Simulation summary

We ran MACE-MPA-0 (machine-learned potential) on CsNa2Bi in Pmmn, #59 (remark: without LO-TO splitting) and found that its ω_max(Γ) is 171 cm⁻¹.
When CaAgCuSi2 in I-4m2, #119 (at a pressure of 4.5 GPa) is calculated with PET-MAD-S 1.6 (machine-learned potential) (remark: without LO-TO splitting), the ω_max(Γ) is 467 cm⁻¹.
When Lu4SnN2S in P-6m2, #187 is calculated with r2SCAN, the phonon resistivity ρ_ph perpendicular to c at T = 300 K is 19.45 micro-ohm cm, the phonon-limited resistivity along the c axis at 300 K is 294.8 micro-ohm cm, the dimensionless electron–phonon coupling λ_el-ph is 0.313 and the electron mean free path (EMFP) at 300 K is 7.607 nm.
When hexagonal La2O3 in P-3m1, #164 (+1.8% [1-100]/[0001] shear strain) is calculated with SCAN, the E_strain is 1.008 meV atom⁻¹ and the shear component of the stress tensor is 1.121 GPa.
When ordered WS1.5Te0.5 in P3m1, #156 (ε_[11-20] = +1%, uniaxial) is calculated with r2SCAN+rVV10, the mean atomic volume is 19.9 Å³ per atom.
When Rb3AuI2 in Immm, #71 is calculated with LDA, the compression modulus is 15 GPa.
When CaYbCo4Ge4 in Cmmm is calculated with HSE06, the mean atomic volume is 15.8 Å³ per atom.
When Ba2CdO3 in P-3m1 is calculated with LAK, the m_h* (harmonic average over directions) is 1.050 mₑ.
When ZrTaRu in I4mm, #107 is calculated with r2SCAN, the DOS within ~0.2 eV of E_F is 0.371 states/eV per atom, the average electron speed at the Fermi level is 5.935 10⁵ m/s, the direction-averaged Drude plasma frequency is 4.588 eV, the bare in-plane plasma frequency ω_p,ab is 5.081 eV, the intraband plasma energy for polarisation parallel to the c axis is 3.393 eV and the product of resistivity and electron mean free path, averaged over directions is 15.20 10⁻¹⁶ Ω m².
When SnSTe in C2/m (+1.6% biaxial strain in the (100) plane) is calculated with rev-vdW-DF2, the DOS within ~0.2 eV of E_F is 0.356 states/eV per atom, the E_strain is 3.561 meV atom⁻¹ and the average of the two in-plane principal stresses (tension taken as positive) is 1.079 GPa.
We ran rVV10 on HfZrTiSe6 in P312, #149 (at a pressure of 0.5 GPa) and found that its lowest optical-branch frequency at the BZ center (negative for an imaginary mode) is 57.48 cm⁻¹.
When ordered Mg0.5Hg0.5Se in R-3m, #166 is calculated with PBEsol, the calculated E_g is 0.88 eV.
We ran r2SCAN+rVV10 on ordered Mg0.5Zn0.5Pd in P4/mmm, #123 (remark: doubtful: it includes the strain energy of another functional's geometry) and found that its ΔH_f is -0.65 eV per atom.
When hcp Al (+3.6% [1-100]/[0001] shear strain) is calculated with EAM (force field) (remark: without LO-TO splitting), the ω_max(Γ) is 290 cm⁻¹.
We ran PBEsol on Zr6C3N2 in C2/m, #12 and found that its mean atomic volume is 13.5 Å³ per atom.
We ran LAK on Na2ZrSe3 in C2/m, #12 (remark: doubtful: it includes the strain energy of another functional's geometry) and found that its ΔH_f is -1.50 eV per atom.
We ran mBEEF on BaCu2Si in Pmmn, #59 and found that its DOS within ~0.2 eV of E_F is 0.278 states/eV per atom.
When Ti2WMoS2Se6 in Pmm2 (+2% biaxial strain in the (010) plane) is calculated with HISS+SOC, the calculated E_g is 0.00 eV.
We ran r2SCAN+D3(BJ) on Sr2SbAs5 in Cm (remark: doubtful) and found that its m_h* (harmonic average over directions) is 0.435 mₑ.
When In4N2PSb in P3m1, #156 is calculated with PET-OMat-S (machine-learned potential), the compression modulus is 62 GPa.
We ran PET-MAD-S 1.6 (machine-learned potential) on Ag2CuAl in P4mm, #99 (remark: doubtful: it relaxed to a cell whose proportions differ from the given one's by over 8%) and found that its mean atomic volume is 15.1 Å³ per atom.
When Ga5B2As4Sb3 in R3m, #160 is calculated with SevenNet-l3i5 (machine-learned potential), the compression modulus is 64 GPa.
We ran optB88-vdW on CoIrGe2 in Pmn21, #31 and found that its DOS within ~0.4 eV of E_F is 0.721 states/eV per atom and its energy of mixing ΔE_mix (reference states: CoGe and IrGe, both in space group Pnma) is 4.898 meV atom⁻¹.
When bismuthinite (Bi2S3) (biaxially strained by +0.75% in the (100) plane) is calculated with r2SCAN+D3(BJ), the mean atomic volume is 25.2 Å³ per atom. Measurements on unstrained Bi2S3 (Pnma) find a volume of 25.36 Å³/atom (diffraction).
When AlGa2Ge in P4/mmm, #123 is calculated with PBEsol+D3(BJ), the mean atomic volume is 16.8 Å³ per atom.
We ran HSE12 on Mg3N2 in P63/mmc, #194 ((0001) biaxial strain, ε_∥ = -2.25%, ε_⊥ = 0) (remark: without LO-TO splitting) and found that its ω_max(Γ) is 714 cm⁻¹.
We ran PBEsol on TaZr2Si3C6 in P3m1 and found that its lowest optical-branch frequency at the BZ center (negative for an imaginary mode) is -26.37 cm⁻¹.
We ran HSE06 on Ge3Te4 in R-3m, #166 (lattice parameters set to Sn3Te4 values) and found that its calculated E_g is 0.00 eV.
We ran HSEsol on ZrAl2Ga in I4/mmm and found that its DOS within ~0.2 eV of E_F is 0.253 states/eV per atom, its average electron speed at the Fermi level is 8.115 10⁵ m/s, its G_VRH is 92.33 GPa, its Young's modulus E in the Hill approximation is 218.7 GPa, its stiffness matrix element C11 is 207.0 GPa and its stiffness matrix element C12 is 107.4 GPa.
When MgIn2SeS2Te in P1 (on the lattice of MgGa2SeS2Te) is calculated with PBEsol (remark: doubtful), the average ε_∞ is 7.880 and the orientationally averaged refractive index in the long-wavelength limit is 2.807.
We ran PBEsol on Co4Ni2AlIn5 in I4/mmm, #139 and found that its ΔH_f is -0.05 eV per atom.
When Hf2SiGeO8 in C222, #21 is calculated with r2SCAN, the ΔH_f is -2.90 eV per atom.